DFT results

r2SCAN meta-GGA gives ordered Sn0.25Ge0.5Si0.25O2 (No. 10) a calculated bandgap of 2.56 eV.

In the lab, InAs (F-43m) shows a band gap of 0.36 eV (zinc blende). HSEsol gives zinc-blende InAs (F-43m) a calculated bandgap of 0.35 eV.

Experimentally, GeTe (distorted rock salt, R3m) has a band gap of 0.6 eV. r2SCAN meta-GGA predicts that cubic GeTe (remark: doubtful: the gap is so narrow that the bands may be crossed or inverted) has a calculated bandgap of 0.04 eV.

r2SCAN meta-GGA gives the (100) surface of PbCaH4 (Pmn21) (9.0 Å film) a calculated bandgap of 1.32 eV.

In experiments on Ga0.75Al0.25As (alloy, F-43m), the band gap is 1.81 eV (film, 300 K, direct, reflectivity). GGA-PBE gives a (010) slab of ordered Ga0.75Al0.25As (No. 8) (4.1 Å slab) a calculated bandgap of 1.67 eV.

In experiments on In0.5Ga0.5As (alloy, F-43m), the band gap is 0.72 eV (polycrystal, 300 K, direct, n = 5e16 to 2.5e18 cm-3, photoconductivity). GGA-PBE gives a (11-20) slab of ordered In0.5Ga0.5As (No. 156) (4.2 Å slab) a calculated bandgap of 1.76 eV.

WC gives a (11-20) slab of AgIn (No. 187) (8.1 Å slab) a calculated bandgap of 0.00 eV.

Experimentally, bulk RbBr (rocksalt, Fm-3m) has a band gap of 7.4 eV. PBE0@PBE gives a (110) slab of rock salt RbBr (No. 225) (12.4 Å slab) a calculated bandgap of 5.58 eV.